Simulation summary

We ran PBE+D3(BJ) on 1T-HfS<sub>2</sub> (P-3m1) (-2.4% (0001) biaxial strain) and found that its volume is 20.7 Å³ per atom.
We ran PBE on Co1 Ni1 Pt1 (Imm2) and found that its net magnetic moment is 0.97 μB per atom.
When a 2D form of Br2 Ca2 Cu1 O2 is calculated with PBEsol, the lowest optical phonon at the zone centre (negative if imaginary) is 55.83 cm⁻¹.
When ZrVMn (Imma) is calculated with r2SCAN, the density of states within about 0.2 eV of the Fermi level is 0.731 states/eV per atom.
We ran r2SCAN+D3(BJ) on Na3SbS4 (I-43m) and found that its volume is 22.2 Å³ per atom. Experiment gives Na3SbS4 (P-421c) a volume of 23.39 Å³/atom (diffraction).
We ran PBE on Co1 Fe1 Mn2 (Pmmm) (remark: doubtful: it includes the strain energy of another functional's geometry) and found that its formation energy is 0.13 eV per atom.
When ordered Ta<sub>0.6</sub>Nb<sub>0.4</sub>C (C2/m) (ε = +2% along [010], all other strain components zero) is calculated with LDA, the density of states within about 0.2 eV of the Fermi level is 0.331 states/eV per atom, the energy relative to the unstrained cell is 8.379 meV/atom and the uniaxial stress, positive in tension is 12.10 GPa.
When TiW (Pm-3m) is calculated with r2SCAN, the volume is 15.9 Å³ per atom.
When ordered W<sub>0.5</sub>Mo<sub>0.5</sub>Ru<sub>3</sub> (P-6m2) (+1% (0001) biaxial strain) is calculated with PET-OMat-S (machine-learned potential), the energy relative to the unstrained cell is 4.731 meV/atom and the mean in-plane stress, positive in tension is 5.211 GPa.
When O4 S1 Zn1 (F-43m) is calculated with MACE-MPA-0+D3(BJ) (machine-learned potential), the volume is 20.4 Å³ per atom. Experimentally, O4 S1 Zn1 (Pnma) has a volume of 11.48 Å³/atom (diffraction).
When Cu2O (Pn-3m) (+2% uniaxial strain along [111]) is calculated with PBE0, the theoretical smallest direct gap is 2.591 eV. Experiment gives unstrained Cu2O (Pn-3m) a band gap of 2.2 eV (direct).
We ran PBE+D3(BJ) on Br1 In2 N1 (R3m) and found that its volume is 23.8 Å³ per atom.
When hexagonal close-packed Ta is calculated with RPBE, the density of states within about 0.2 eV of the Fermi level is 1.319 states/eV per atom and the mean Fermi velocity is 4.688 10⁵ m/s.
We ran HSE06@PBE on Sn3GeO8 (Immm) and found that its theoretical band gap is 2.34 eV.
We ran PBE on a 2D form of Hf1 S3 Se1 Sn1 (uniaxial ΔL/L<sub>0</sub> = +1.6% along the in-plane direction orthogonal to a shortest lattice vector) and found that its electron affinity is 6.21 eV.
When PbSnO3 (Amm2) (+2.25% biaxial strain in the (010) plane) is calculated with PBE, the lowest optical phonon at the zone centre (negative if imaginary) is -69.64 cm⁻¹.